Simulation summary

Within GFN1-xTB (tight binding), hcp rhodium metal (P63/mmc) is found to have a mean atomic volume of 14.4 A^3/atom. As measured, Rh (Fm-3m) has a volume of 13.75 Å³/atom (diffraction).